Simulation summary

Formula  Space group  Case  experiment  Theory  Remark  Result
graphite (C)  P63/mmc  -1% biaxial strain in the (0001) plane  unstrained C (graphite, P63/mmc): highest zone-centre phonon 1588 cm⁻¹ (E1u infrared-active mode, infrared spectroscopy)  r2SCAN+rVV10  without LO-TO splitting  highest Γ-point phonon frequency 1661 1/cm
ordered Sc0.875In0.125N  C2/m  -  -  r2SCAN+D3(BJ)-ATM  -  directional harmonic mean hole mass ⟨1/m_h*⟩⁻¹ 0.436 m_0
Pb2Co3S2  R-3m  -  -  SevenNet-l3i5 (machine-learned potential)  -  formation energy per atom -0.25 eV/atom
AlN  -  -  band gap 5.9 eV  GW (G₀W₀@LDA)  -  calculated smallest valence-to-conduction band gap at the same k-point 5.689 eV
Sr2NiCoO6  P4/mmm  -  -  PBEsol  -  magnetic moment per atom 0.36 μB per atom
Au2S3I  R-3m  -  -  WC  -  density of states within about 0.4 eV of the Fermi energy 0.569 states/eV per atom
In2AlP2Bi  P3m1  -  -  PBE  -  formation energy per atom -0.13 eV/atom
NiHf3Si4  Pm  +2.25% (010) biaxial strain  -  PBEsol  -  volume 16.2 Å^3/atom
ordered In0.25Ga0.5Al0.25Sb  R3m  -  -  r2SCAN+D3(BJ)  -  volume 30.1 Å^3/atom
ordered PbZnTe0.5Se1.5  Fmm2  -  -  LDA  without LO-TO splitting  highest Γ-point phonon frequency 226 1/cm
HfGeSi2O8  Imm2  at p = 5 GPa  -  PBEsol  -  CBM effective mass 0.39 m_0
ordered Mg0.25Zn0.75O  Cm  -  -  PBEsol  -  volume 11.8 Å^3/atom
InN  -  -  C12 104 GPa (wurtzite, 300 K); InN (P63mc): C11 225 GPa (film, grazing-incidence inelastic x-ray scattering), C13 108 GPa (film, grazing-incidence inelastic x-ray scattering), C33 265 GPa (film, grazing-incidence inelastic x-ray scattering)  LDA  doubtful  G_H 54.97 GPa; Young's modulus (Voigt–Reuss–Hill average) 146.6 GPa; elastic tensor component C11 227.0 GPa; elastic tensor component C12 119.7 GPa; elastic tensor component C13 97.64 GPa; elastic tensor component C33 239.1 GPa
GaAlIn4As2Sb4  Cm  +0.5% (010) biaxial strain  -  PBEsol  -  longest Al bond length in the first coordination shell 2.666 Å; strain component in the direction normal to (010) -0.330 %
ordered Hf0.5Ti0.5I4  P2  uniaxially strained by +0.5% along [100]  -  PBE+D3(BJ)  -  volume 38.1 Å^3/atom
ZnHgS2  P3m1  -  -  optB88-vdW  -  CBM effective mass 0.06 m_0
Na2H2OS  Pm  -  -  PBE  -  formation energy per atom -0.97 eV/atom
Mn  Im-3m  -  Mn (I-43m): density 7.3 g/cm³ (300 K)  PBE  -  density 8.292 g/cm3; average nearest-neighbor distance ⟨d_NN⟩ 2.427 Å; lattice parameter a 2.802 Å; average of the 8 shortest interatomic distances from the Mn site 2.427 Å
MgCd4O5  Cm  +2% uniaxial strain along [010]  -  PBEsol  doubtful: the gap is so narrow that the bands may be crossed or inverted  calculated smallest valence-to-conduction band gap at the same k-point 0.127 eV
ordered In0.5Ga0.5N  P3m1  +2% (0001) biaxial strain  -  GFN1-xTB (tight binding)  -  volume 15.4 Å^3/atom
rock-salt SrSe  Fm-3m  -  volume 30.23 Å³/atom (diffraction)  r2SCAN  -  volume 30.9 Å^3/atom
Ca2CuO2Cl2  I4/mmm  +2.4% biaxial strain in the (001) plane  -  r2SCAN  -  density of states within about 0.2 eV of the Fermi energy 0.137 states/eV per atom; elastic strain energy 11.01 meV/atom; direction-averaged in-plane stress σ_ip (positive for tension) 4.482 GPa
MnFeCo3Pt3  Pmmm  -  -  AM05  -  magnetic moment per atom 1.15 μB per atom
ordered Ge0.25Si0.75O2  P321  -  -  rigid-ion Morse (force field)  -  volume 17.5 Å^3/atom